B2 NiAl (Pm-3m)
functional: LDA
remark: doubtful
mean Fermi velocity ⟨v$_F$⟩: 7.271 10⁵ m/s

MnTe (P6$_3$/mmc)
functional: PBE
mean Fermi velocity ⟨v$_F$⟩: 3.301 10⁵ m/s
maximum spin magnetic moment on a single atom: 3.775 μB
measured: ordered moment = 4.62 μB (for Mn, at 2 K, by neutron diffraction, on a single crystal)

L12 LuPd$_3$
functional: r2SCAN+rVV10
mean Fermi velocity ⟨v$_F$⟩: 4.473 10⁵ m/s

CaSnPb$_2$ (P4/mmm)
functional: r²SCAN
remark: doubtful
mean Fermi velocity ⟨v$_F$⟩: 5.911 10⁵ m/s